Computed values

Boltzmann equation in r²SCAN, with Os's mass set to 101.1 predicts that FeSi-type osmium monosilicide in P2_13 (temperature: 300, grain: 50, mass of: Os, mass: 101.1) has a mean lattice thermal conductivity in grains of 50 nm at 300 K by the Boltzmann equation in r2SCAN, with one element's mass changed of 9.64 W/(m K).

HSE06 gives orthorhombic Mg3ZnSe4 in Pmn2_1 a net moment of 0.00 μB per atom.

r2SCAN gives monoclinic Ti2Mo2C3 in C2/m a phonon-limited resistivity at 300 K along the best direction in r2SCAN, with any correction for spin-orbit coupling of 17.70 μΩ cm.

r²SCAN+rVV10 gives the (210) surface of Ag2Ga2Te3Se in C2 a surface energy of 0.45 J/m².

HSE06 predicts that Cu2InAlSe2S2 in P1 has a calculated least direct gap of 1.77 eV, a density of 4.71 g/cm³ and an energy above competing phases of 40 meV/atom.

evGW0 predicts that β-zinc diphosphide in P2_1/c has a calculated band gap of 1.66 eV. When it is measured, the band gap is 1.6 eV (beta, monoclinic, exciton optical spectroscopy).

r²SCAN+D4 gives orthorhombic NbTe5 in Cmcm an energy of formation of -0.26 eV per atom.

r2SCAN predicts that orthorhombic Nb5Sn(010) in Cmmm has a surface energy of 1.79 J/m².

r2SCAN gives the (01-15) surface of ThCo3 in R-3m a surface energy of 1.61 J/m².

HSE06 gives tetragonal Cs2Cu2TiSe4 in P4_2/mcm a calculated least direct gap of 2.67 eV.

HSEsol gives zinc blende indium monoarsenide in F-43m a static permittivity of 14.7. Measurements on it find a static permittivity of 15.15 (4 K, infrared optical data).

r2SCAN predicts that orthorhombic Y4Au3Ge in Pmm2 has a root-mean-square Fermi velocity of 4.07 10⁵ m/s, a plasma frequency along a of 4.15 eV, a plasma frequency along b of 2.79 eV and a plasma frequency along c of 1.18 eV.

r²SCAN+U+rVV10 predicts that monoclinic iridium diphosphide in P2_1/c has a density of 9.27 g/cm³ and an energy above competing phases of -144 meV/atom. When it is measured, the density is 9.33 g/cm³ (arsenopyrite, 298 K).

PBEsol gives pseudobrookite-type cobalt dititanate a largest atomic moment of 2.30 μB, a magnetisation of 0.00 T and a lead of parallel spins over the best other order of -52 meV per magnetic atom.

r2SCAN predicts that tetragonal Nb4ZnSi(201) in P4/mcc has a surface energy of 2.51 J/m².

r²SCAN+rVV10 predicts that trigonal BiSiTe3(0001) in P-31m has a surface energy of 0.13 J/m².

r2SCAN gives monoclinic Fe8Co2Si(113) in C2/m a surface energy of 2.50 J/m².

r2SCAN predicts that LaNd3Ga4O12 in Pm (remark: 4f levels left out) has a calculated band gap of 4.51 eV.

r2SCAN gives rock salt lithium chloride in Fm-3m a calculated band gap of 7.29 eV. Experiment gives it a band gap of 9.4 eV (rock salt, mostly low-temperature values).

r2SCAN gives orthorhombic Ca3In2O6(012) in Pmc2_1 (remark: may be polar) a surface energy of 1.56 J/m².

Boltzmann equation in r²SCAN, with Ga's mass set to 27 predicts that SrGa2O4 in P63 (temperature: 300, mass of: Ga, mass: 27.0) has a share of the lattice thermal conductivity that is tunnelling between modes at 300 K by the Boltzmann equation in r2SCAN, with one element's mass changed of 57.76 %, a share of the heat-carrying phonons' scattering that is by four-phonon collisions at 300 K by the Boltzmann equation in r2SCAN, with one element's mass changed of 20.0 %, a free path beyond which half of the heat is carried at 300 K by the Boltzmann equation in r2SCAN, with one element's mass changed of 2.0 nm, a lattice thermal conductivity along a at 300 K by the Boltzmann equation in r2SCAN, with one element's mass changed of 1.06 W/(m K), a lattice thermal conductivity along b at 300 K by the Boltzmann equation in r2SCAN, with one element's mass changed of 1.06 W/(m K) and a lattice thermal conductivity along c at 300 K by the Boltzmann equation in r2SCAN, with one element's mass changed of 1.33 W/(m K).

r2SCAN predicts that orthorhombic Y3InO6 in Pnnm has a lattice thermal conductivity along a at 300 K by the Boltzmann equation in r2SCAN of 1.99 W/(m K), a lattice thermal conductivity along b at 300 K by the Boltzmann equation in r2SCAN of 2.37 W/(m K), a lattice thermal conductivity along c at 300 K by the Boltzmann equation in r2SCAN of 7.23 W/(m K), a free path beyond which half of the heat is carried at 300 K by the Boltzmann equation in r2SCAN of 7.2 nm, a mean lattice thermal conductivity with one isotope of each element at 300 K by the Boltzmann equation in r2SCAN of 3.87 W/(m K) and a share of the heat-carrying phonons' scattering that is by four-phonon collisions at 300 K by the Boltzmann equation in r2SCAN of 10.0 %.

r2SCAN predicts that cubic Tb4CoAg(311) in F-43m (spin-unpolarized) has a surface energy of 1.15 J/m².

r2SCAN predicts that tetragonal NaIrP in P4/nmm has an energy of formation of -0.57 eV per atom.

HSE06 gives monoclinic Ca2LaRuO6 in P2_1 a calculated band gap of 2.72 eV.

r²SCAN+U gives CaTi2O4-type ferrosoferric oxide a largest atomic moment of 3.89 μB, a magnetisation of 0.00 T and a lead of parallel spins over the best other order of -106 meV per magnetic atom. Experiment gives Fe3O4 (Fd-3m) an ordered moment of 3.82 μB (for Fe, A site, polarized neutron diffraction). Experiment gives Fe3O4 (magnetite, Fd-3m) a saturation magnetisation of 0.63 T.

r²SCAN+rVV10 predicts that hexagonal Sr2ZnSbP(11-20) in P-6m2 has an ionization potential of 3.34 eV.

r²SCAN+rVV10 gives monoclinic SrPbO2 in P2_1/m a free path beyond which half of the heat is carried at 300 K by the Boltzmann equation in r2SCAN of 23.9 nm and a share of the heat-carrying phonons' scattering that is by four-phonon collisions at 300 K by the Boltzmann equation in r2SCAN of 4.7 %.

r2SCAN gives monoclinic Th3CoPd2 in P2_1/m a width of the hyperbolic range of photon energy of 0.00 eV, a chroma C* of 3, a lightness L* of 82, a redness a* of -2, a yellowness b* of 3 and a least plasma energy over polarisations of 2.52 eV.

linear response in r²SCAN gives B2 ScPd an electron-phonon coupling λ in r2SCAN, with any correction for spin-orbit coupling of 0.35.

r²SCAN+rVV10 gives orthorhombic Mg6GaGe2 in Immm an energy of formation of -0.25 eV per atom.

r2SCAN predicts that monoclinic La2Al2Ge3 in C2/m has a bulk modulus of 71 GPa.